First-principles data

[PBEsol] Hf2ZrTiO8 [C2/m, monoclinic]: theoretical minimum vertical band gap = 2.384 eV
[PBEsol] ordered AlP0.25As0.75 [Amm2, orthorhombic], +0.75% biaxial strain in the (001) plane: theoretical minimum vertical band gap = 1.217 eV
[r2SCAN] KLiTa2O6 [Cmmm]: theoretical minimum vertical band gap = 2.826 eV
[rev-vdW-DF2] GeBi2Sb2S7 [P-3m1]: theoretical minimum vertical band gap = 0.390 eV
[LDA+SOC] InGa2P2As [P3m1, trigonal], at 6 GPa: theoretical minimum vertical band gap = 0.302 eV
[HSE06] MgZnO2 [P3m1]: theoretical minimum vertical band gap = 3.359 eV [lab value: MgZnO2 (alloy, P63mc): band gap 4.5 eV (film)]
[GW (G0W0 from PBE)] SrAl2Te4 [I422, tetragonal]: theoretical minimum vertical band gap = 2.475 eV
[HSE06] Ba2HfZrO6 [Fm-3m, cubic], on the lattice of Ba2ZrTiO6: theoretical minimum vertical band gap = 5.077 eV
[rSCAN] beta-trilithium phosphate: theoretical minimum vertical band gap = 6.631 eV [lab value: Li3PO4 (Pnma): optical gap 8.37 eV (single crystal, 78 K, optical absorption edge at K = 100 cm-1)]
[TASK] Ba3O2S [I4/mmm, tetragonal]: theoretical minimum vertical band gap = 3.001 eV
[GW (G0W0 from PBE)] sylvite (muriate of potash): theoretical minimum vertical band gap = 8.182 eV [lab value: band gap 8.1 eV (threshold of recombination-luminescence excitation)]
[HSE06@PBE] Li5SbO5 [C2/m, monoclinic]: theoretical minimum vertical band gap = 5.118 eV
[HSE06] HfSnS2Se2 [P3m1], -0.75% uniaxial strain along [11-20]: theoretical minimum vertical band gap = 2.131 eV
[PBEsol+D3(BJ)] Al2Ga4P3As3 [P1, triclinic], -3% uniaxial strain along [010]: theoretical minimum vertical band gap = 1.287 eV
[PBE+D3(BJ)] orthorhombic silver(I) sulfate: theoretical minimum vertical band gap = 1.440 eV
[PBE0@PBE] NaNbSe2 [P63/mmc, hexagonal], -2.4% biaxial strain in the (0001) plane: theoretical minimum vertical band gap = 2.313 eV